Calculations on Mg at the Si position (Mg_{Si}) in SrSi2-type barium disilicide (1 out of 16) with r²SCAN yield a lattice constant a of 6.794 Å, a mean distance from the doped site to its 3 nearest neighbours of 2.610 Å and a change in volume per atom of 2.403 %. Calculations on Al at the Zn position (Al_{Zn}) (site 3 of 3) in CaZn11 (I4_1/amd, no. 141) (1 out of 22) with r²SCAN yield a lattice constant a of 10.52 Å, a lattice constant c of 6.753 Å, a mean distance from the doped site to its 10 nearest neighbours of 2.697 Å and a change in volume per atom of 0.593 %. With r²SCAN, we obtain for Pt substituting for Cu in Ag5Cu (Amm2) (1 in 6) a lattice constant a of 4.689 Å, a lattice constant b of 2.844 Å, a lattice constant c of 14.84 Å, a mean distance from the doped site to its 12 nearest neighbours of 2.842 Å and a change in volume per atom of 0.465 %. With r²SCAN, we obtain for NbWSiC3 (P3m1) a lattice constant a of 3.186 Å and a lattice constant c of 8.475 Å. Calculations on Ta5In (C2/m, no. 12) with r²SCAN yield a lattice constant a of 4.699 Å, a lattice constant b of 13.76 Å and a lattice constant c of 3.426 Å. Calculations on Al at the Ge position (Al_{Ge}) in Ca3PdIn3Ge2 (P31m, no. 157) (1 out of 6) with r²SCAN yield a lattice constant a of 7.356 Å, a lattice constant c of 4.447 Å, a mean distance from the doped site to its 9 nearest neighbours of 3.060 Å and a change in volume per atom of 0.736 %. Calculations on CaMnF6 (P312) with r²SCAN yield a lattice constant a of 5.074 Å and a lattice constant c of 4.844 Å. Calculations on Y5Si3 (I4/mcm, no. 140) with r²SCAN yield a lattice constant a of 7.574 Å and a lattice constant c of 13.56 Å. With r²SCAN+D3(BJ), we obtain for Ta2MoS5Se (Cm, no. 8) a lattice constant a of 5.718 Å, a lattice constant b of 9.878 Å, a lattice constant c of 6.416 Å, a density of 6.687 g/cm³, a mean distance to the nearest neighbour of 2.442 Å and a β of the conventional cell of 107.2 °. Experimentally, WSe2 (P63/mmc) has a = 3.3 Å. Calculations on 2H-tungsten diselenide (P6_3/mmc, no. 194) with r²SCAN+D3(BJ) yield a lattice constant a of 3.297 Å and a lattice constant c of 13.07 Å. With r²SCAN, we obtain for Ni at the Si position (Ni_{Si}) in stannite-type Cu2ZnSiTe4 (1 out of 4) a lattice constant a of 5.986 Å, a lattice constant c of 11.72 Å, a mean distance from the doped site to its 4 nearest neighbours of 2.465 Å and a change in volume per atom of -1.247 %. Experimentally, Ta3Sn (Pm-3n) has a = 5.278 Å (X-ray diffraction). With r²SCAN, we obtain for A15 Ta3Sn a lattice constant a of 5.293 Å. With r²SCAN, we obtain for Al at the Zn position (Al_{Zn}) in Cu3Zn (P6_3/mmc, no. 194) (1 out of 6) a lattice constant a of 5.131 Å, a lattice constant c of 4.197 Å, a mean distance from the doped site to its 12 nearest neighbours of 2.569 Å and a change in volume per atom of 0.228 %. With PBEsol, we obtain for Ru2AgCu3 (Amm2) a lattice constant a of 4.429 Å, a lattice constant b of 2.515 Å, a lattice constant c of 14.18 Å, a density of 10.53 g/cm³, a mean distance to the nearest neighbour of 2.515 Å and a shortest distance between two atoms of 2.515 Å. With HSE06, we obtain for Fe at the Si position (Fe_{Si}) in Si2CN4 (Pc, no. 7) (1 out of 8) a lattice constant a of 7.227 Å, a lattice constant b of 5.557 Å, a lattice constant c of 4.931 Å, a mean distance from the doped site to its 4 nearest neighbours of 1.904 Å and a change in volume per atom of 2.297 %. With r²SCAN, we obtain for P at the S position (P_{S}) (next to 3 Cd and 1 Zn) in Cd2HgZnS4 (Pm, no. 6) (12.5% P-doped) a lattice constant a of 6.725 Å, a lattice constant b of 3.999 Å, a lattice constant c of 7.121 Å, a mean distance from the doped site to its 4 nearest neighbours of 2.459 Å and a change in volume per atom of -0.083 %. With r²SCAN, we obtain for W at the Pd position (W_{Pd}) (site 2 of 2) in D024 TiPd3 (P6_3/mmc, no. 194) (1 out of 36) a lattice constant a of 5.515 Å, a lattice constant c of 8.989 Å, a mean distance from the doped site to its 12 nearest neighbours of 2.750 Å and a change in volume per atom of 0.385 %. Calculations on Ga at the Pt position (Ga_{Pt}) (6-fold site) in LaPt4Ni (P-31m, no. 162) (1 out of 24) with r²SCAN yield a lattice constant a of 5.405 Å, a lattice constant c of 8.417 Å, a mean distance from the doped site to its 6 nearest neighbours of 2.684 Å and a change in volume per atom of 0.088 %. With r²SCAN, we obtain for In substituting for Mg in Mg3Pt3Al2 (P63/mcm) (1 in 12) a lattice constant a of 7.615 Å, a lattice constant c of 5.255 Å, a mean distance from the doped site to its 15 nearest neighbours of 3.105 Å and a change in volume per atom of 0.387 %. With r²SCAN, we obtain for ZnPb4Se4Te (I4mm) a lattice constant a of 4.408 Å, a lattice constant c of 30.14 Å, a density of 7.585 g/cm³, a mean distance to the nearest neighbour of 2.763 Å and a mean distance from Zn to its 6 nearest neighbours of 2.933 Å. Calculations on Mo4SSe6Te (P3m1, no. 156) with r²SCAN+D3(BJ) yield a lattice constant a of 3.311 Å and a lattice constant c of 26.15 Å. Calculations on Pd at the Rh position (Pd_{Rh}) in LiScRhSb (F-43m, no. 216) (1 out of 8) with r²SCAN yield a lattice constant a of 6.426 Å, a mean distance from the doped site to its 8 nearest neighbours of 2.808 Å and a change in volume per atom of 0.906 %. Calculations on CdAg11Al20 (I-4m2) with r²SCAN yield a lattice constant a of 8.099 Å and a lattice constant c of 16.28 Å. Calculations on Cu at the Au position (Cu_{Au}) in CaPdAu (C2/m, no. 12) (1 out of 12) with r²SCAN yield a lattice constant a of 9.539 Å, a lattice constant b of 5.486 Å, a lattice constant c of 5.549 Å, a mean distance from the doped site to its 6 nearest neighbours of 2.639 Å and a change in volume per atom of -0.930 %. With r²SCAN, we obtain for Ta at the Nb position (Ta_{Nb}) in NbSe4 (C2/c, no. 15) (1 out of 6) a lattice constant a of 8.418 Å, a lattice constant b of 8.416 Å, a lattice constant c of 6.463 Å, a mean distance from the doped site to its 8 nearest neighbours of 2.676 Å and a change in volume per atom of 0.086 %. With r²SCAN, we obtain for AgCuAl2Se4 (Amm2, no. 38) a lattice constant a of 3.933 Å, a lattice constant b of 7.928 Å, a lattice constant c of 11.84 Å, a density of 4.869 g/cm³, a mean distance to the nearest neighbour of 2.432 Å and a mean distance from Al to its 4 nearest neighbours of 2.421 Å. With PBEsol, we obtain for MgCrIn5 (P4/mmm) a lattice constant a of 4.581 Å and a lattice constant c of 7.630 Å. Calculations on FeCoNiAu3 (Pm) with PBEsol yield a lattice constant a of 3.527 Å, a lattice constant b of 4.024 Å, a lattice constant c of 6.186 Å, a density of 15.09 g/cm³, a mean distance to the nearest neighbour of 2.549 Å and a mean distance from Ni to its 12 nearest neighbours of 2.739 Å. Calculations on Co6BSn2 (Fm-3m, no. 225) with r²SCAN yield a lattice constant a of 7.491 Å, a density of 9.511 g/cm³, a mean distance to the nearest neighbour of 2.102 Å and a shortest distance between two atoms of 1.946 Å. With r²SCAN, we obtain for Y2Sc3InN6 (Pm, no. 6) a lattice constant a of 4.686 Å, a lattice constant b of 4.688 Å and a lattice constant c of 7.348 Å. Calculations on Cu at the Ni position (Cu_{Ni}) (site 2 of 4) in Pt3PdNi4 (P4mm, no. 99) (25% Cu-doped) with PBEsol yield a lattice constant a of 2.700 Å, a lattice constant c of 14.14 Å, a mean distance from the doped site to its 12 nearest neighbours of 2.660 Å and a change in volume per atom of 0.857 %. Experimentally, ScNiSi3 (Amm2) has a density of 4.09 g/cm³ (measured density). With r²SCAN, we obtain for ScNiSi3 (Cmmm, no. 65) a lattice constant a of 3.832 Å, a lattice constant b of 20.61 Å, a lattice constant c of 3.821 Å, a density of 4.136 g/cm³, a mean distance to the nearest neighbour of 2.340 Å and a shortest distance between two atoms of 2.180 Å.